Crystal & Space group & System & Theory & Remark & Result & lab value \\
\hline
ordered In$_{0.5}$GaAl$_{0.5}$O$_{3}$ & Cm & under biaxial strain of +1.5% in the (001) plane, other dimensions fixed & GGA-PBEsol & - & computed smallest direct gap 2.170 eV & - \\
B2NP & P-6m2 & at 4.5 GPa & r2SCAN+rVV10 & - & ΔV/V$_{0}$ -10.29 % & - \\
Hf2Sn2TeS3Se4 & - & sheet, +2% biaxial strain in its plane & GGA-PBEsol & - & electron affinity χ 5.70 eV & - \\
Cu$_{2}$MgO$_{4}$Si & P-3m1 & - & MACE-MPA-0 (machine-learned potential) & without LO-TO splitting & ω$_{max}$(Γ) 732 cm^-1 & - \\
ordered Hf$_{0.5}$Zr$_{0.5}$Sn$_{2}$S$_{6}$ & - & atomically thin sheet, uniaxial ε = +4% along the shortest lattice translation & GGA-PBE & - & electron band mass 0.69 m0 & - \\
Sn4S5Se3 & - & sheet, +1.2% biaxial strain in its plane & r²SCAN & doubtful & ionization potential 6.52 eV & - \\
α-CK$_{2}$O$_{3}$ & P6$_{3}$/mmc & uniaxially strained by +3% along [0001] & GGA-PBEsol & - & ⟨ε$_{∞}$⟩ 2.258; orientationally averaged refractive index in the long-wavelength limit 1.503; Δn (n$_{e}$ − n$_{o}$) -0.140 & unstrained CK2O3 (phase not stated): refractive index = 1.531 (anisotropic crystal) \\
CuSSeV & Pmm2 & under biaxial strain of +0.5% in the (001) plane & AM05 & - & electronic DOS in a window of about ±0.2 eV centered on the Fermi energy 0.440 states/eV per atom; ⟨v$_{F}$⟩ 2.494 10⁵ m/s; spin polarization P close to the Fermi level 99.88 %; largest local magnetic moment (spin contribution) 1.889 Bohr magnetons & - \\
cubic AlLaO$_{3}$ & Pm-3m & uniaxially strained by +2% along [001] & WC & - & computed band gap E$_{g}$ 3.08 eV & unstrained AlLaO3 (amorphous): band gap = 5.6 eV \\
GeSe$_{2}$ & - & atomically thin sheet & GGA-PBE & - & average nearest-neighbor distance ⟨d$_{NN}$⟩ 2.587 angstrom; vertical height h between the lowest and highest atoms 3.038 angstrom; cell length a 3.628 angstrom; average nearest-neighbor distance at the 6-coordinate Ge site 2.587 angstrom & - \\
InLiP2O6 & C2 & - & MACE-MPA-0+D3(BJ) (machine-learned potential) & - & mean atomic volume 12.4 Å^3/atom & - \\
Br$_{2}$InN$_{2}$Nb & - & atomically thin sheet & GGA-PBE & doubtful & ionization potential 5.99 eV & - \\
Re₂S₃Se & - & freestanding sheet & r²SCAN & doubtful & work function Φ 4.43 eV & - \\
O'3-NaNiO2 & C2/m & -3.6% biaxial strain in the (001) plane & r²SCAN & - & cell length a 5.133 angstrom; cell parameter along the b axis 2.727 angstrom; unit cell dimension c 5.617 angstrom; crystal density 5.089 g/cm³; average nearest-neighbor distance ⟨d$_{NN}$⟩ 1.979 angstrom; distance from oxygen to the closest atom in its first coordination shell 1.878 angstrom & NaNiO2 (C2/m): a = 5.319, b = 2.845, c = 5.583 Å (Rietveld refinement of powder X-ray and neutron diffraction, on the paper's own axes); unstrained NaNiO2 (monoclinic low-temperature form, C2/m): density = 4.72 g/cm³ \\
CdLaLiP$_{2}$ & Pmmm & pressure: 2.5 GPa & GGA-PBEsol & - & longest Cd–X distance (X = first-shell neighbor) 2.824 angstrom; ΔV/V$_{0}$ -3.227 % & - \\
ordered SnS$_{1.5}$Se$_{0.5}$ & P3m1 & under biaxial strain of -0.5% in the (0001) plane & PBE+D3(BJ) & - & strain along the (0001) plane normal 0.387 % & - \\
Ti3Mo3C2O4 & P-3m1 & - & vdW-DF-C09 & doubtful: it includes the strain energy of another functional's geometry & ΔE$_{f}$ -1.19 eV per atom & - \\
HfMgO$_{6}$Sc$_{2}$ & R-3 & pressure: 3 GPa & r²SCAN & doubtful & electron band mass 1.43 m0 & - \\
Pb$_{3}$Se$_{2}$Te & P-3m1 & under biaxial strain of +0.75% in the (0001) plane & GFN1-xTB (tight binding) & - & E(ε) − E(0) 0.778 meV atom⁻¹; ⟨σ$_{∥}$⟩ (tension positive) 0.618 GPa & - \\
fluorite O$_{2}$Ti & - & - & PET-MAD-S 1.6 (machine-learned potential) & - & lowest zone-center optical phonon frequency (negative if imaginary) -81.50 cm^-1 & - \\
ordered BaHf$_{0.5}$Zr$_{0.5}$O$_{3}$ & Fm-3m & - & r²SCAN & - & directional harmonic mean hole mass ⟨1/m$_{h}$*⟩⁻¹ 1.201 m0 & - \\
AlGaB2N4 & Amm2 & +1% uniaxial strain along [001] & r²SCAN & - & mean atomic volume 8.3 Å^3/atom & - \\
C$_{2}$MoSi & P3m1 & +3% [0001] uniaxial strain, lateral dimensions fixed & PET-OMat-S (machine-learned potential) & - & E(ε) − E(0) 12.22 meV atom⁻¹; uniaxial tensile stress (negative in compression) 11.03 GPa & - \\
InN$_{6}$Sc$_{2}$Y$_{3}$ & Pm & strained +5.4% in shear between [100] and [010] & GGA-PBEsol & - & average nearest-neighbor distance ⟨d$_{NN}$⟩ 2.272 angstrom; distance from scandium to the closest atom in its first coordination shell 2.229 angstrom; longest Sc–X distance (X = first-shell neighbor) 2.385 angstrom & - \\
Mo$_{2}$NbSe$_{8}$W & P-6m2 & uniaxially strained by -1.5% along [1-100] & r2SCAN+rVV10 & - & cell length a 3.313 angstrom; unit cell dimension c 26.15 angstrom; crystal density 7.282 g/cm³; average nearest-neighbor distance ⟨d$_{NN}$⟩ 2.537 angstrom; distance from molybdenum to the closest atom in its first coordination shell 2.526 angstrom; longest Mo–X distance (X = first-shell neighbor) 2.539 angstrom & - \\
CoPt2NiSi4 & Pm & -1% uniaxial strain along [001] & GGA-PBEsol & - & longest Pt–X distance (X = first-shell neighbor) 2.790 angstrom; average strain perpendicular to the loading direction 0.329 % & - \\
NaS$_{2}$Yb & R-3m & same cell size and shape as NaYbSe$_{2}$ & GGA-PBE & without LO-TO splitting & ω$_{max}$(Γ) 248 cm^-1 & - \\
kyanite (Al2SiO5) & P-1 & - & r²SCAN & - & mean atomic volume 9.2 Å^3/atom & volume = 9.19 Å³/atom (diffraction) \\
ordered W$_{0.25}$Mo$_{0.75}$S$_{2}$ & Imm2 & under biaxial strain of -2% in the (010) plane & GFN1-xTB (tight binding) & - & directional harmonic mean hole mass ⟨1/m$_{h}$*⟩⁻¹ 1.288 m0 & - \\
BrCu-IV & - & under biaxial strain of +2.25% in the (001) plane & PET-OMat-S+D3(BJ) (machine-learned potential) & - & mean atomic volume 20.7 Å^3/atom & unstrained BrCu (F-43m): volume = 23.09 Å³/atom (diffraction) \\
D022 Al$_{3}$Ta & I4/mmm & - & MACE-MPA-0 (machine-learned potential) & - & ΔE$_{f}$ -0.34 eV per atom & formation enthalpy = -26.1 kcal/mol, or -0.283 eV/atom (298 K) \\
ordered W$_{0.25}$Mo$_{0.75}$Se$_{1.5}$Te$_{0.5}$ & P3m1 & - & LDA & - & computed smallest direct gap 1.032 eV & - \\